{"formula": "ordered TiS1.25Te0.75", "sg": "P3m1", "xc": "rVV10", "remark": "without LO-TO splitting", "highest-frequency Γ mode without LO–TO splitting [1/cm]": 344}
{"formula": "Pb3Ge2Si", "sg": "Imm2", "xc": "PBEsol", "Debye temperature from elastic wave velocities [K]": 180.5}
{"formula": "TlPbBr3", "sg": "R3c", "xc": "r2SCAN", "static dielectric constant": 21.5}
{"formula": "ScCd2", "sg": "P6/mmm", "xc": "PBEsol", "remark": "without LO-TO splitting", "highest-frequency Γ mode without LO–TO splitting [1/cm]": 171}
{"formula": "Sr2ScTaO6", "sg": "P4/mmm", "xc": "PBEsol", "G_VRH [GPa]": 98.98, "VRH-averaged elastic modulus E [GPa]": 247.2, "c11 [GPa]": 281.4, "c12 [GPa]": 119.1, "c13 [GPa]": 80.10}
{"formula": "BaPb2V6O18", "sg": "C2", "case": "+3% shear strain between [001] and [010]", "xc": "HSE06", "calculated direct band gap [eV]": 4.151, "energy relative to the unstrained structure [meV/atom]": 0.795, "stress in shear [GPa]": 0.561}
{"formula": "Ba2ScAuO4", "sg": "P4/mmm", "xc": "r²SCAN0", "calculated direct band gap [eV]": 4.040}
{"formula": "HfAuCuIn", "sg": "F-43m", "xc": "r2SCAN", "theoretical density [g/cm^3]": 12.99, "mean nearest-neighbor separation [Å]": 2.844, "cell parameter a [Å]": 6.567, "mean distance between the gold site and the 8 closest atoms [Å]": 2.844}
{"formula": "zinc-blende PbS", "experiment": "PbS (Fm-3m): volume = 25.98 Å³/atom (200 K, diffraction)", "xc": "WC", "V/N [Å³/atom]": 34.9}
{"formula": "HfSi2C3", "sg": "Imm2", "xc": "SevenNet-0 (machine-learned potential)", "V/N [Å³/atom]": 12.0}
{"formula": "Ti4AlAg3", "sg": "I4/mmm", "xc": "PET-OMAD-S (machine-learned potential)", "heat of formation [eV atom⁻¹]": -0.05}
{"formula": "In2Ga2AlSb5", "sg": "R3m", "xc": "PET-OMAD-S (machine-learned potential)", "V/N [Å³/atom]": 31.0}